First-principles data

SnPb$_2$S$_2$Se in Imm2, +3% biaxial strain in the (001) plane by PBEsol => strain energy 13.85 meV atom⁻¹, half-trace of the in-plane stress tensor (compression negative) 2.817 GPa
BSb, sheet, +2% biaxial strain in its plane by PBEsol => wavenumber of the lowest-lying optical phonon at the Brillouin zone centre (negative if imaginary) 115.9 cm⁻¹
half-Heusler TiPtGe in F-43m, +1.6% uniaxial strain along [001] by GW (G0W0 from PBE) => calculated band-gap energy 1.18 eV
Al$_2$In$_4$P$_3$Sb$_3$ in P3m1, +1.5% uniaxial strain along [0001] by PBEsol => a 4.284 Å, c-axis lattice parameter 21.40 Å, D$_{calc}$ 4.742 g/cm3, mean nearest-neighbor separation 2.575 Å, minimum first-shell distance around P 2.375 Å, largest P–ligand distance in the first coordination shell 2.605 Å
ordered PdGe$_{0.5}$Si$_{0.5}$ in Pmn2$_1$ by PW91 => density of states N(E) averaged over approximately E$_F$ ± 0.2 eV 0.262 states/eV per atom
ordered Hf$_{0.5}$Zr$_{0.5}$O$_2$ in P$\bar{4}$m2, +0.8% biaxial strain in the (001) plane by PBE => a 3.634 Å, c-axis lattice parameter 5.238 Å, D$_{calc}$ 8.009 g/cm3, mean nearest-neighbor separation 2.079 Å, minimum first-shell distance around Hf 2.074 Å, largest Hf–ligand distance in the first coordination shell 2.074 Å
CdZnSe2 in R3m by r2SCAN => calculated band-gap energy 1.24 eV; vs lab value: CdZnSe2 (alloy, F-43m): band gap 2.1 eV (experimental value quoted from Adachi's 2009 compilation)
Ni5Al3 in Cmmm, -3% biaxial strain in the (001) plane by PBEsol => largest Ni–ligand distance in the first coordination shell 2.791 Å, (001) out-of-plane strain 2.826 %
Ir-Tl-Pb compound Ir$_2$TlPb$_2$ in P$\bar{3}$m1, +2.4% uniaxial strain along [0001], other dimensions held by PBE => density of states at the Fermi level 0.353 states/eV per atom
wurtzite AlN in P63mc, +3.6% biaxial strain in the (0001) plane, other dimensions held by GW (G0W0 from PBE) => calculated minimum direct energy gap 4.942 eV; vs lab value: unstrained AlN (wurtzite, P63mc): band gap 6.2 eV (298 K)
Ruddlesden-Popper Sr2ZrO4 in I4/mmm by PBE => hole effective mass (harmonic mean over directions) 1.529 mₑ
GeSn$_2$ in I$\bar{4}$m2 by PBEsol => cell volume per atom 30.8 Å³ per atom
Ba3Ti2SnO9 in Amm2, +1.6% uniaxial strain along [001] by rigid-ion Morse (force field) (remark: doubtful) => strain energy 2.425 meV atom⁻¹, uniaxial stress σ (positive in tension) 3.671 GPa
CsCl-type RuAl by rSCAN => density of states N(E) averaged over approximately E$_F$ ± 0.2 eV 0.747 states/eV per atom, mean carrier speed at the Fermi energy 5.855 10⁵ m/s
vanadium copper carbide V$_3$Cu$_3$C in Fd$\bar{3}$m by PBE => a 11.00 Å
InS, sheet, +0.75% uniaxial strain in its plane, at right angles to a shortest lattice vector by LDA => EA 4.82 eV
Mg-Cu compound Mg$_2$Cu in Fddd, +2% uniaxial strain along [010] by r2SCAN => a 5.171 Å, length of lattice vector b 9.128 Å, c-axis lattice parameter 18.18 Å, D$_{calc}$ 3.473 g/cm3, mean nearest-neighbor separation 2.675 Å, minimum first-shell distance around Mg 2.700 Å; vs lab value: Mg2Cu (Fddd): a = 5.29, c = 18.33 Å (on the paper's own axes)
InBP$_2$ in P$\bar{4}$m2, +2% biaxial strain in the (001) plane by PBE => (001) out-of-plane strain -1.313 %
zinc-blende GaAs by r2SCAN => cell volume per atom 22.7 Å³ per atom; vs lab value: volume 22.59 Å³/atom (diffraction)
Mn$_2$BiAsO$_6$ in R3 by CHGNet 0.3.0 (machine-learned potential) => cell volume per atom 13.4 Å³ per atom
ordered Hg$_{0.5}$Zn$_{0.5}$Se$_{0.5}$Te$_{0.5}$ in R3m by PBEsol => ΔH$_f$ -0.17 eV/atom
cobalt zinc oxide CoZnO$_2$ in Cm by PBEsol (remark: doubtful) => density of states N(E) averaged over approximately E$_F$ ± 0.4 eV 0.449 states/eV per atom
zirconium niobium nitride ZrNbN$_2$ in P$\bar{6}$m2, +3% biaxial strain in the (0001) plane, other dimensions held by LDA => density of states N(E) averaged over approximately E$_F$ ± 0.2 eV 0.458 states/eV per atom, mean carrier speed at the Fermi energy 4.080 10⁵ m/s, strain energy 42.38 meV atom⁻¹, half-trace of the in-plane stress tensor (compression negative) 19.75 GPa
HgSnSTe in P4/mmm by PBE => cell volume per atom 27.3 Å³ per atom
ordered W$_{0.5}$Mo$_{0.5}$N in P$\bar{6}$m2, +2.4% biaxial strain in the (0001) plane by LDA+SOC => calculated band-gap energy 0.00 eV
W6IrPt in P4/mmm by MACE-MPA-0 (machine-learned potential) => shear modulus (VRH average) 67.31 GPa, Hill Young's modulus E$_H$ 187.2 GPa, stiffness matrix element C11 349.6 GPa, stiffness matrix element C12 256.9 GPa, stiffness matrix element C13 251.4 GPa, stiffness matrix element C33 352.8 GPa
NbAlAs$_2$Cl$_2$ in P2/m, at 8 GPa by r²SCAN+rVV10 => calculated band-gap energy 0.00 eV
ordered AlAs$_{0.5}$Sb$_{0.5}$ in R3m, +1% biaxial strain in the (0001) plane by PBEsol => a 4.230 Å, c-axis lattice parameter 20.46 Å, D$_{calc}$ 3.938 g/cm3, mean nearest-neighbor separation 2.527 Å, minimum first-shell distance around Al 2.467 Å, largest Al–ligand distance in the first coordination shell 2.664 Å
SnGe$_2$Sb$_2$Te$_6$ in R3m by rev-vdW-DF2 => calculated band-gap energy 0.00 eV
Mo-Ni compound MoNi in R$\bar{3}$m by r2SCAN (remark: doubtful: it includes the strain energy of another functional's geometry) => ΔH$_f$ 0.27 eV/atom
CaFeCoAs₂ (calcium iron cobalt arsenide) in I-4m2 by PBE => ΔH$_f$ -0.57 eV/atom
Pt$_6$GeSi$_2$ in P$\bar{6}$2m by PET-OMAD-S (machine-learned potential) => stiffness matrix element C44 84.49 GPa